First-principles data

compound  space group  system  method  remark  result  experiment
Cu3Ni  P-6m2  -  DFT-LDA  -  heat of formation 0.01 eV/atom  -
LuCuS2  P3m1  -  PET-OMAD-S (machine-learned potential)  -  volume per atom 18.7 Å3/atom  LuCuS2 (Pnma): volume = 20.06 Å³/atom (diffraction)
alpha-GeTe  R3m  at 1.5 GPa  DFT (PBEsol)  -  volumetric change -3.039 %  -
CaPb2Bi2  P-3m1  -  DFT-LDA  without LO-TO splitting  top zone-centre optical mode 123 cm⁻¹  -
NaNCO  R3m  (11-20) plane strained biaxially by +2%, remaining dimensions unchanged  vdW-DF  -  strain energy Es 3.173 meV/atom; avg. in-plane stress (+ = tension) 1.617 GPa  -
Si-II  -  -  DFT (PBEsol)  -  volume per atom 15.0 Å3/atom  Si (Fd-3m): volume = 20.02 Å³/atom (298 K, diffraction)
B3 BeSe  -  under uniaxial strain of -1.2% in the [110] direction  SCAN  -  strain energy Es 1.169 meV/atom; longitudinal stress in uniaxial tension (+) or compression (−) -1.788 GPa  -
InGaP2  P3m1  +1.2% uniaxial strain along [0001]  HSE06@PBE  -  computed energy gap 1.38 eV  unstrained Ga0.5In0.5P (alloy, F-43m): band gap = 1.9 eV (298 K, direct, random alloy (disordered Ga/In))